Calculated properties

Ni in Fm-3m, spins alternating (001) planes by WC -> largest spin moment on one atom 0.031 μB; vs experiment: Ni (Fm-3m): ordered moment 0.62 μB (for Ni, neutron scattering)
trigonal zinc cadmium mercury selenide ZnCdHgSe3 in P3m1 by r2SCAN meta-GGA -> elastic Debye temperature 185.7 K
cubic manganese sulfide MnS2 in Pa-3, -1.5% axial strain in the [111] direction by MACE-MPA-0 (machine-learned potential) -> energy relative to the unstrained cell 1.776 meV/atom, uniaxial stress, positive in tension -2.768 GPa
monoclinic HfSSe in C2/m by PBE+D3(BJ) (remark: doubtful) -> mean electron effective mass 0.43 m_e
titanium nitride TiN, (001) plane strained biaxially by +1.2% by SevenNet-l3i5 (machine-learned potential) (remark: without LO-TO splitting) -> highest zone-center phonon frequency 503 cm-1
Nb2SSe3 in P3m1 by GFN1-xTB (tight binding) -> lowest optical phonon at the zone centre (negative if imaginary) -37.98 cm⁻¹
CdGeP2 in R3m by PBE+D3(BJ) -> volume 22.8 Å³/atom; vs experiment: CdGeP2 (I-42d): volume 22.15 Å³/atom (diffraction)
Hg2SeTe in P3m1, +2.4% uniaxial strain along [11-20] by DFT-LDA -> energy relative to the unstrained cell 1.972 meV/atom, uniaxial stress, positive in tension 0.866 GPa
Ta2MoSe8 in Cmmm by PET-OMAD-S (machine-learned potential) -> lowest optical phonon at the zone centre (negative if imaginary) 28.74 cm⁻¹
monoclinic Hf2Zr2Se5Te3 in Pm, (100) plane strained biaxially by +1.2% by PBE+D3(BJ) -> longest distance from Zr to its first shell of neighbours 2.917 Å, strain normal to the (100) plane -0.540 %
β1-NiZn by r2SCAN meta-GGA -> density of states within about 0.2 eV of the Fermi level 0.287 states/eV per atom, mean Fermi velocity 7.848 10⁵ m/s
molybdenum telluride MoTe2, isolated sheet by DFT (PBEsol) -> density of states within about 0.2 eV of the Fermi level 0.246 states/eV per atom